{"formula": "orthorhombic ScMoGa2", "sg": "Pmm2", "xc": "DFT (PBEsol)", "volume [Å³/atom]": 17}
{"formula": "SnBi2Te4", "case": "2D sheet", "xc": "HSE03", "calculated band gap [eV]": 0.9}
{"formula": "tetragonal BaTiO3", "sg": "P4mm", "case": "+2% biaxial strain in the (001) plane", "xc": "DFT (PBE)", "calculated band gap [eV]": 1.7, "experiment": "unstrained BaTiO3 (tetragonal, P4mm): band gap = 3.2 eV"}
{"formula": "NbWS3Se", "sg": "P3m1", "case": "+2% biaxial strain in the (0001) plane, other dimensions held", "xc": "PBE+D3(BJ)", "mean distance to the nearest neighbour [Å]": 2.470, "shortest distance from S to its first shell of neighbours [Å]": 2.444, "longest distance from S to its first shell of neighbours [Å]": 2.451}
{"formula": "hexagonal In2MnFeO6", "sg": "P-6m2", "case": "applied [0001]–[1-100] shear of +2.25%", "xc": "DFT (PBE)", "mean distance to the nearest neighbour [Å]": 2.016, "shortest distance from O to its first shell of neighbours [Å]": 1.921, "longest distance from O to its first shell of neighbours [Å]": 2.214}
{"formula": "orthorhombic CdPb2CuO4", "sg": "Pmm2", "case": "at p = 6 GPa", "xc": "DFT-LDA", "net magnetic moment [μB/atom]": 0.0}
{"formula": "rhombohedral ordered NaCl0.5Br0.5", "sg": "R-3m", "case": "under biaxial strain of +2% in the (10-10) plane", "xc": "DFT (PBE)", "static dielectric constant": 7}
{"formula": "rhombohedral InGa6Sb7", "sg": "R3m", "xc": "PET-OMAD-S (machine-learned potential)", "elastic constant C44 [GPa]": 21.62, "Poisson's ratio (Hill average)": 0.277, "Vickers hardness (empirical estimate) [GPa]": 3.666, "longitudinal speed of sound in a polycrystal [km/s]": 3.750, "transverse speed of sound in a polycrystal [km/s]": 2.083, "elastic Debye temperature [K]": 223.9}
{"formula": "In2GaSe2S", "case": "sheet", "xc": "HSE06@PBE", "calculated smallest direct gap [eV]": 2.459}
{"formula": "Hf2Ge2PI", "sg": "P4mm", "xc": "PET-OMat-S (machine-learned potential)", "remark": "without LO-TO splitting", "highest zone-center phonon frequency [cm-1]": 221}
{"formula": "ScGaSb2", "sg": "P3m1", "xc": "PET-OMAD-S (machine-learned potential)", "formation energy [eV/atom]": -0.2}
{"formula": "rhombohedral antimony", "case": "applied [0001]–[1-100] shear of +4.5%", "xc": "PET-OMat-S (machine-learned potential)", "remark": "without LO-TO splitting", "highest zone-center phonon frequency [cm-1]": 149, "experiment": "unstrained Sb (R-3m): highest zone-centre phonon = 150.8 cm⁻¹ (single crystal, 290 K, femtosecond pump-probe reflectivity)"}
{"formula": "zincblende Sn0.5Ge0.5", "xc": "GFN1-xTB (tight binding)", "volume [Å³/atom]": 28}
{"formula": "orthorhombic Sc2AlN3", "sg": "Immm", "xc": "DFT (PBEsol)", "density [g/cm³]": 4.275, "mean distance to the nearest neighbour [Å]": 2.125}
{"formula": "cubic AlSb (aluminum antimonide)", "sg": "F-43m", "case": "uniaxially strained by +3% along [001]", "xc": "GW (G0W0 from PBE)", "calculated band gap [eV]": 1.6, "experiment": "unstrained AlSb (F-43m): band gap = 1.63 eV (300 K, bulk)"}
{"formula": "orthorhombic NiCo3Si8", "sg": "Cmmm", "case": "under biaxial strain of -1.6% in the (010) plane", "xc": "CHGNet 0.3.0 (machine-learned potential)", "energy relative to the unstrained cell [meV/atom]": 1.973, "mean in-plane stress, positive in tension [GPa]": -1.697}
{"formula": "trigonal Y3Sc2GaN6", "sg": "P3m1", "xc": "PET-OMat-S (machine-learned potential)", "bulk modulus [GPa]": 169}
{"formula": "cubic Au (gold)", "sg": "Fm-3m", "xc": "r2SCAN meta-GGA", "lattice constant a [Å]": 4.127, "density [g/cm³]": 18.62, "mean distance to the nearest neighbour [Å]": 2.918, "experiment": "a = 4.079 Å (cubic, 300 K), density = 19.32 g/cm³ (cast)"}
{"formula": "monoclinic Na3AgH4O4", "sg": "Cm", "xc": "DFT (PBE)", "remark": "doubtful", "hole mass (harmonic mean over directions) [m_e]": 2.664}
{"formula": "rutile-type ZrO2", "sg": "P42/mnm", "case": "-2.4% biaxial strain in the (100) plane", "xc": "r2SCAN meta-GGA", "calculated smallest direct gap [eV]": 4.205, "experiment": "unstrained ZrO2 (monoclinic, P21/c): smallest direct gap = 5.3 eV (electron energy loss spectroscopy)"}
{"formula": "orthorhombic Co2PtPd", "sg": "Cmmm", "xc": "PET-OMat-S (machine-learned potential)", "volume [Å³/atom]": 13}
{"formula": "rhombohedral Hf2Ti2C3N", "sg": "R3m", "xc": "DFT-LDA", "density [g/cm³]": 9.739, "mean distance to the nearest neighbour [Å]": 2.177, "lattice constant a [Å]": 3.124, "lattice constant c [Å]": 30.42, "mean distance from the Ti site to its 6 nearest neighbours [Å]": 2.169}
{"formula": "monoclinic Sc4InAl3N8", "sg": "C2/m", "case": "uniaxially strained by -0.5% along [100]", "xc": "PET-OMat-S (machine-learned potential)", "energy relative to the unstrained cell [meV/atom]": 0.215, "uniaxial stress, positive in tension [GPa]": -1.308}
{"formula": "LaAgTa2O7", "sg": "I-4m2", "xc": "PET-MAD-S 1.6 (machine-learned potential)", "volume [Å³/atom]": 15}